Calculated properties

Ir3PdSn4 in P21/c was studied in DFT (LDA), where its magnetic moment equals 0.0 Bohr magnetons per atom.
MnCo4Mg2YCa6Li2Si8O32 in No. 1 was studied in DFT-HSE06, where its calculated E_g^dir equals 1.33 eV.
MgLiB15C3N12(0001) in No. 147 was studied in DFT-r2SCAN, where its VBM depth below vacuum equals 2.4 eV.
MoTbSr2O6 in No. 12 was studied in r2SCAN+U, where its shear modulus G equals 61 GPa and its elastic modulus equals 162 GPa.
Within band alignment (HSE06, as a correction to r2SCAN+rVV10), ordered Cs1.5K0.5TeO3(01-11) in No. 150 (against: Si) (remark: about 0.6 eV less on a face of like energy) is found to have a HSE06 conduction band offset at the most stable surface relative to Si of 4.14 eV.
VSbO5(100) in No. 14 was studied in r2SCAN+U+rVV10, where its VBM depth below vacuum equals 9.1 eV.
Within DFT-HSE06, Hg2ZnS3 in Cmc21 is found to have a calculated band gap of 1.3 eV.
Ni3O4 in No. 65 was studied in r2SCAN+U, where its formation energy equals -1.1 eV/atom.
HfCdY2Rb4O8(20-1) in No. 12 was studied in r2SCAN+rVV10 (remark: about 2.6 eV less on a face of like energy), where its electron affinity at the semilocal level equals 0.27 eV and its ionization potential (semilocal DFT) equals 3.78 eV.
The (001) surface of NbO(PO4) in P4/nmm was studied in DFT-r2SCAN, where its specific surface energy equals 0.4 J m-2.
TiZnMgO4 in No. 91 was studied in DFT-r2SCAN, where its volume equals 11 A^3/atom.
Within DFT-r2SCAN, Nb2ZrC2 in No. 12 is found to have a ρ of 7.17 g/cm^3, an energy relative to competing phases of 56 meV atom⁻¹, a crystal binding energy relative to isolated atoms of 7.46 eV/atom and a DOS at the Fermi level of 0.48 per eV per atom.
Within r2SCAN+rVV10, Ga3Na3SiSe8 in No. 89 is found to have a volume of 25 A^3/atom.
B3ON2F in No. 14 was studied in r2SCAN+rVV10, where its calculated band gap equals 5.5 eV.
BaCaSc6Au8Ge8 in P3 was studied in DFT-r2SCAN, where its volume equals 20 A^3/atom.
Within r2SCAN+rVV10, BaIr2As2 in I4/mmm is found to have a magnetic moment of 0.0 Bohr magnetons per atom.
copper(I) arsenide(112) in No. 139 was studied in the study of adsorption in HSE06 (starting from r2SCAN's structures), where its sulfur adsorption energy calculated with the HSE06 hybrid functional equals -0.75 eV.
Within DFT (LDA), ZnPt2Ir2 in No. 166 is found to have a ρ of 19.96 g/cm^3, an energy relative to competing phases of 70 meV atom⁻¹ and a DOS at the Fermi level of 0.75 per eV per atom.
PtTe5 in P-3m1 was studied in r2SCAN+D4, where its magnetic moment equals 0.0 Bohr magnetons per atom.
hafnium mononitride in No. 194 was studied in r2SCAN+rVV10, where its volume equals 12 A^3/atom. Experimentally, HfN (Fm-3m) has a volume of 11.53 Å³/atom (diffraction).
GdFeO3-type monostrontium ruthenate was studied in DFT-PBEsol, where its ρ equals 6.66 g/cm^3 and its energy relative to competing phases equals -23 meV atom⁻¹. As measured, it has a density of 6.484 g/cm³ (orthorhombic).
Within r2SCAN+rVV10, TaSr3F11 in No. 64 is found to have a calculated band gap of 5.5 eV.
Within DFT-r2SCAN, TcCaSiO5(100) in No. 15 (on: cation) is found to have a ΔE_ads(NH3) at a metal/metalloid cation site of -1.64 eV.
The (101) surface of TbPtGa in Pnma was studied in RPBE, where its DFT-RPBE adsorption energy E_ads of C equals 2.37 eV.